Simulation summary

Calculations on NbLa2KO6 [C2/m] (+3% biaxial strain parallel to (010)) with evGW0@r²SCAN yield a calculated band gap of 5.84 eV.

With SCAN, we obtain for Rh3V [Pm-3m] (uniaxially strained by +2.4% along [001]) a calculated band gap of 0.00 eV.

With r²SCAN, we obtain for ScInF4 [C2/c] a calculated band gap of 2.98 eV.

Calculations on CrLiSe2 [R3m] with PBEsol+SOC yield a calculated band gap of 0.54 eV.

Calculations on RuB2-type OsB2 (at a pressure of 1.5 GPa) with HSE yield a calculated band gap of 0.00 eV. In the lab, OsB2 (Pmmn) at ambient pressure shows a band gap of 0 eV (a metal, no gap).

Calculations on BiIn2As [I-42d] with HSE yield a calculated band gap of 0.00 eV.

Calculations on AlGaPd2Mg4 [P-6m2] with r²SCAN-L yield a calculated band gap of 0.00 eV.

With OFR2, we obtain for ordered Hf0.5Ti0.5Te3 [Pm] a calculated band gap of 0.00 eV.

With r²SCAN+SOC, we obtain for Rb2HgSiSe4 [I-42m] (on the lattice of K2HgSiSe4) a calculated band gap of 2.19 eV.

With LDA, we obtain for HgCdMg2Se4 [Pm] (+1% biaxial strain parallel to (100)) a calculated band gap of 0.70 eV.

With r²SCAN+D3(BJ)-ATM, we obtain for Cd3SeTe2 [I-4m2] a calculated band gap of 1.03 eV.

With AM05, we obtain for YLiSe2 [I41/amd] (at the lattice parameters of LiYS2) a calculated band gap of 1.15 eV.